DFT results

Task: estimate the r2SCAN+D3(BJ) result for PtZr2S3Te3 (Cm).
Answer: ρ_calc 6.293 g/cm3, average nearest-neighbor distance 2.584 Å, a-axis length 18.82 Å, cell length b 3.798 Å, unit cell dimension c 6.358 Å and β (conventional cell) 96.03 °

Q: What does hybrid DFT (HSE06) give for AlB2P3 (P3m1) (+0.75% uniaxial strain along [0001])?
A: The calculated electronic band gap is 0.74 eV.

Q: What does DFT (r2SCAN) give for Ga5Sb3Se3 (Pmm2)?
A: The atomic volume is 28.1 Å^3/atom.

Task: estimate the PET-OMAD-S (machine-learned potential) result for Hf2ZrC2N (I4mm).
Answer: elastic stiffness coefficient c44 133.7 GPa, νH 0.217, longitudinal sound velocity vl (polycrystalline) 6.377 km/s, polycrystalline transverse sound velocity 3.836 km/s and elastic-constant Debye temperature TD 550.2 K

Q: What does PBEsol+SOC give for anti-Ruddlesden-Popper Sr4Sb2O (I4/mmm)?
A: The calculated Eg (direct) is 0.792 eV.

Task: estimate the DFT-PBEsol result for CoNi7 (Fm-3m) (remark: without LO-TO splitting).
Answer: highest Γ-point phonon frequency 312 cm-1

Q: What does r2SCAN+D3(BJ) give for CClF3 (Cmc21) (at 6 GPa)?
A: The minimum optical phonon frequency ω_min at the Γ point (imaginary modes negative) is 62.43 cm-1.

Q: What does HISS give for YTiGe (P4/nmm)?
A: The minimum optical phonon frequency ω_min at the Γ point (imaginary modes negative) is 117.3 cm-1.

Task: estimate the hybrid DFT (HSE06) result for Al4BAs5 (R3m) (remark: doubtful: it includes the strain energy of another functional's geometry).
Answer: formation energy -0.38 eV per atom

Task: estimate the optPBE-vdW result for Pt3S2O2Te2 (Cm).
Answer: electronic density of states near the Fermi level (within about 0.4 eV) 0.216 states/eV per atom

Task: estimate the hybrid DFT (HSE06) result for LaFeF6 (Fm-3m) (+0.8% biaxial strain in the (110) plane).
Answer: ρ_calc 3.275 g/cm3, average nearest-neighbor distance 1.989 Å, minimum distance from Fe to its nearest neighbors 1.936 Å, largest Fe–ligand distance in the first coordination shell 1.949 Å and strain perpendicular to the (110) plane -0.790 %

Task: estimate the DFT-PBEsol result for Au2Al2S2TeSe (P1) (remark: without LO-TO splitting).
Answer: highest Γ-point phonon frequency 420 cm-1

Task: estimate the PET-OMAD-S (machine-learned potential) result for HgBe3S3Se (R3m).
Answer: minimum optical phonon frequency ω_min at the Γ point (imaginary modes negative) 36.24 cm-1

Task: estimate the HISS result for Cu2CdSiS2Te2 (C2).
Answer: atomic volume 23.3 Å^3/atom

Task: estimate the DFT-PBEsol result for Ba2Sb (I4/mmm).
Answer: formation energy -0.90 eV per atom

Task: estimate the DFT-PBEsol result for scheelite-type barium tungstate (-3% biaxial (001) strain at constant perpendicular cell length).
Answer: strain energy per atom 16.14 meV/atom and average in-plane stress (σxx + σyy)/2 (tensile > 0) -5.710 GPa

Q: What does DFT-PBEsol give for CaIrGa3 (I4mm) (remark: without LO-TO splitting)?
A: The highest Γ-point phonon frequency is 243 cm-1.

Task: estimate the DFT (r2SCAN) result for TiFeB2 (Amm2).
Answer: electronic density of states near the Fermi level (within about 0.2 eV) 0.237 states/eV per atom, ⟨vF⟩ 3.270 10⁵ m/s, degree of spin polarisation around EF 25.47 % and max. atomic spin moment ms 2.159 Bohr magnetons

Q: What does DFT-PBEsol give for Cs2KIrO6 (Fm-3m)?
A: The formation energy is -1.11 eV per atom.

Q: What does DFT (r2SCAN) give for PdCoO2 delafossite?
A: The minimum optical phonon frequency ω_min at the Γ point (imaginary modes negative) is 162.2 cm-1, the phonon-limited basal-plane resistivity at 300 K is 3.245 μΩ cm, the phonon-limited resistivity along the c axis at 300 K is 958.5 μΩ cm, the λe-ph is 0.061 and the electronic mean free path at T = 300 K is 49.04 nm.
In experiments on PdCoO2 (R-3m), the resistivity is 2.6 μΩ cm (delafossite, in the basal plane, 300 K, transport) and the resistivity is 2100 μΩ cm (delafossite, along c, 298 K).

Q: What does r2SCAN+D3(BJ)-ATM give for Cd3Hg2Te5 (Imm2)?
A: The atomic volume is 34.8 Å^3/atom.

Task: estimate the hybrid DFT (HSE06) result for ZrGa2In (P4/mmm) (remark: without LO-TO splitting).
Answer: highest Γ-point phonon frequency 205 cm-1

Task: estimate the hybrid DFT (HSE06) result for Na2GeMoN4 (I-4) (+0.8% uniaxial strain along [001]).
Answer: calculated Eg (direct) 3.063 eV

Task: estimate the DFT (r2SCAN) result for alpha-TiPt (-1% equibiaxial strain in (001)).
Answer: minimum optical phonon frequency ω_min at the Γ point (imaginary modes negative) 71.57 cm-1

Task: estimate the PBEsol+SOC result for LaCo2Ga2B (P4/mmm) (+3.38% shear strain between [100] and [001]).
Answer: electronic density of states near the Fermi level (within about 0.2 eV) 0.561 states/eV per atom, max. atomic spin moment ms 0.681 Bohr magnetons and largest magnitude of the atomic orbital moment μL 0.033 Bohr magnetons

Task: estimate the BEEF-vdW result for Na2Ge2O5 (C2/m).
Answer: hole effective mass (harmonic mean over directions) 2.857 m₀

Q: What does DFT (LDA) give for K2HgBr3Cl (Cm) (remark: doubtful: it includes the strain energy of another functional's geometry)?
A: The formation energy is -1.44 eV per atom.

Task: estimate the DFT-PBEsol result for NbFeAs (F-43m).
Answer: elastic stiffness coefficient c44 98.76 GPa, νH 0.288, longitudinal sound velocity vl (polycrystalline) 6.459 km/s, polycrystalline transverse sound velocity 3.527 km/s and elastic-constant Debye temperature TD 475.9 K

Q: What does DFT (r2SCAN) give for thallium(III) phosphate (TlPO4) (Cmcm)?
A: The arithmetic mean of the Voigt and Reuss shear moduli is 36.88 GPa, the aggregate Young's modulus Y (VRH) is 95.17 GPa, the νH is 0.290, the longitudinal sound velocity vl (polycrystalline) is 4.443 km/s and the polycrystalline transverse sound velocity is 2.416 km/s.

Task: estimate the HISS result for MgPb2SnS4 (P2/m) (+1.2% uniaxial strain along [100]).
Answer: calculated electronic band gap 0.18 eV

Task: estimate the PET-OMat-S+D3(BJ) (machine-learned potential) result for Al3PAs2 (I-4m2) (+1.6% biaxial strain in the (110) plane) (remark: without LO-TO splitting).
Answer: highest Γ-point phonon frequency 429 cm-1

Q: What does DFT-PBEsol give for Ru3GeSi2 (P4/mmm)?
A: The bulk resistivity at room temperature is 4.9 μΩ cm.